At the r2SCAN level, Pb4Se3Te (space group No. 47) shows a calculated band gap of 0.50 eV.
At the r2SCAN level, In4GaAs3Sb2 (space group No. 44) shows a density of states within about 0.2 eV of the Fermi level of 0.516 states/eV per atom.
According to PBEsol, tungsten trisulfide (space group No. 113) has a volume of 25.0 Å³/atom.
At the PBEsol level, Ti2CrN (space group P63/mmc) shows a net magnetic moment of 0.40 μB/atom.
At the PBEsol level, CoTi2Te4 (space group C2/m) shows a calculated band gap of 0.00 eV.
At the PET-OMAD-S (machine-learned potential) level, Zr3Bi2P (space group No. 63) shows a lowest optical phonon at the zone centre (negative if imaginary) of 39.09 cm⁻¹.
According to HSE06, cubic perovskite strontium metasilicate ((001)-plane biaxial strain: -0.5%) has a calculated smallest direct gap of 5.529 eV, an energy relative to the unstrained cell of 0.639 meV/atom and a mean in-plane stress, positive in tension of -1.870 GPa.
According to HSE06+D3, carbon diselenide (space group No. 136) (at a pressure of 1 GPa) (remark: doubtful) has a mean electron effective mass of 0.84 m_e.
According to HSE06+D3(BJ), C6Al2Cl10N2Se4 (space group No. 2) has a mean electron effective mass of 2.29 m_e.
At the PBEsol level, Mg3YTe4 (space group No. 65) ((001)-plane biaxial strain: +3%) shows a volume of 27.8 Å³/atom.
According to HSE06+D3(BJ), C22H14N2 (space group No. 14) (at a pressure of 2 GPa) (remark: without LO-TO splitting) has a highest zone-center phonon frequency of 3603 cm-1.
At the PBEsol level, LaAlCl6 (space group No. 5) (remark: doubtful) shows a hole mass (harmonic mean over directions) of 5.284 m_e.
According to HSE06, TaPd2Au (space group No. 139) (in the unit cell of TaPd2Cu) has an elastic constant C13 of 272.9 GPa, an elastic constant C33 of 440.4 GPa, an elastic constant C44 of 157.8 GPa, a Poisson's ratio (Hill average) of 0.350, a longitudinal speed of sound in a polycrystal of 5.272 km/s and a transverse speed of sound in a polycrystal of 2.534 km/s.
According to rev-vdW-DF2, Nb2Ta2SSe7 (space group No. 156) has a formation energy of -0.87 eV/atom.
According to PET-MAD-S 1.6 (machine-learned potential), GaAl6Sb4As3 (space group No. 160) has a lowest optical phonon at the zone centre (negative if imaginary) of 31.50 cm⁻¹.
According to HSE06+D3(BJ), TaFeTe2 (space group No. 156) (↑↑↓) has a calculated band gap of 0.00 eV.
According to HSE06, HfZr3Sb2As2 (space group No. 156) has a volume of 21.9 Å³/atom.
When Pt (Fm-3m) is measured, the volume is 15.08 Å³/atom (diffraction). According to LDA, Pt (space group Im-3m) has a volume of 15.0 Å³/atom.
According to r2SCAN, Y5O7 (space group No. 12) (+1.5% uniaxial deformation along [010]) has a density of states within about 0.4 eV of the Fermi level of 0.139 states/eV per atom, an energy relative to the unstrained cell of 2.364 meV/atom and a uniaxial stress, positive in tension of 3.703 GPa.
In the lab, SiC (R3m) shows a volume of 10.34 Å³/atom (51-layer polytype, diffraction). At the MACE-MPA-0+D3(BJ) (machine-learned potential) level, 51R-silicon carbide shows a volume of 10.4 Å³/atom.
According to SevenNet-0 (machine-learned potential), tristrontium aluminate (space group No. 139) ((100)-plane biaxial strain: -1.2%) has an energy relative to the unstrained cell of 2.067 meV/atom and a mean in-plane stress, positive in tension of -2.120 GPa.
According to r²SCAN+SOC, CuInSn6 (space group R-3) has a density of states within about 0.2 eV of the Fermi level of 0.467 states/eV per atom.
At the revTPSS level, LiVPO5 (space group No. 39) shows a calculated band gap of 1.08 eV.
According to TM, MnCd2 (space group No. 123) (remark: not the ground state) has a volume of 21.3 Å³/atom.
According to r2SCAN, HfSb (space group Cmcm) has a density of states within about 0.4 eV of the Fermi level of 0.494 states/eV per atom and an energy relative to the P63/mmc structure of -80.00 meV/atom.
According to r2SCAN, Zr3Co2Ga3 (space group No. 189) (+2.25% shear deformation between [1-100] and [0001]) has a mean distance to the nearest neighbour of 2.629 Å, a shortest distance from Co to its first shell of neighbours of 2.599 Å and a longest distance from Co to its first shell of neighbours of 2.675 Å.
According to r2SCAN, Mg5ZnSTe5 (space group P3m1) has a formation energy of -1.04 eV/atom.
According to GAM, YCoF5 (space group No. 15) has a largest spin moment on one atom of 2.723 μB.
Experiment gives PdTe (P63/mmc) a volume of 21.17 Å³/atom (diffraction). According to rSCAN, palladium monotelluride (space group No. 225) has a volume of 21.6 Å³/atom.
According to MACE-MPA-0 (machine-learned potential), Zr4NiGaN2 (space group No. 187) ((0001) in-plane biaxial strain of +1.5%, no out-of-plane cell relaxation) has an energy relative to the unstrained cell of 7.185 meV/atom and a mean in-plane stress, positive in tension of 4.827 GPa.
At the SCAN level, WZnAl2 (space group No. 119) (remark: doubtful: it includes the strain energy of another functional's geometry) shows an energy relative to the I4/mmm structure of 11.44 meV/atom.
When BaRuO3 (R-3m) is measured, the volume is 13.78 Å³/atom (diffraction). According to SCAN+rVV10, barium ruthenate (space group No. 11) has a volume of 13.8 Å³/atom.